DFT results

formula & space group & theory & volume per atom [Å^3/atom] & expt. \\
\hline
Sr2YOsO6 & P21/c & r2SCAN & 13.8 & - \\
H2 Se2 Ti1 & C2/m & r²SCAN+rVV10 & 19.1 & - \\
Ca2 Ge3 Zn2 & Cmcm & r2SCAN & 20.2 & - \\
AcPuO4(OH)2 & P-1 & r2SCAN & 12.7 & - \\
C10H10Br2Cl4CuN2 & P-1 & r²SCAN+rVV10 & 13.5 & - \\
V2MoAl & P4/mmm & r2SCAN & 14.5 & - \\
Ba1 Bi2 Mg2 & I4/mmm & r²SCAN+rVV10 & 32.0 & Ba1 Bi2 Mg2 (P-3m1): volume = 33.63 Å³/atom (diffraction) \\
F2 Fe1 Li3 O8 P2 V1 & P$\bar{1}$ & r²SCAN+U & 10.4 & - \\
Fe2 I8 Pt1 & C2/m & r²SCAN+U+rVV10 & 38.7 & - \\
Ni1 Se3 Te1 & C2/m & r2SCAN & 24.0 & - \\
Cr1 O4 Sn1 & P2$_1$/c & r²SCAN+U & 10.8 & - \\
Au3 In1 La2 & Fmmm & r2SCAN & 24.9 & - \\
Co2 Mg5 Sc4 & P2/m & r2SCAN & 21.2 & - \\
Li1 Nb7 O12 & P2$_1$/c & r2SCAN & 12.6 & - \\
C3 Cl3 Cs1 O3 Os1 & P2$_1$/c & r2SCAN & 23.8 & volume = 22.81 Å³/atom (diffraction) \\
Ni3 O24 P6 Sb2 V1 & R3 & r²SCAN+U & 12.7 & - \\
As2 Cu1 Y2 & P6$_3$/mmc & r2SCAN & 21.0 & - \\
As4 Cu2 La3 Zn2 & P$\bar{3}$m1 & r2SCAN & 21.6 & - \\
B1 C1 Sc1 & Immm & r2SCAN & 9.0 & - \\
Bi1 Cl3 Hg1 & P$\bar{1}$ & r²SCAN+rVV10 & 26.8 & - \\
La3Ru4Sn13 & Pm-3n & r2SCAN & 23.8 & - \\
Zr3PdZn8 & R3m & r2SCAN & 15.8 & - \\
ordered NpOBr$_{0.5}$Cl$_{0.5}$ & P4mm & r2SCAN & 19.6 & - \\
Y6Cu5Ag & Cmmm & r2SCAN & 21.3 & - \\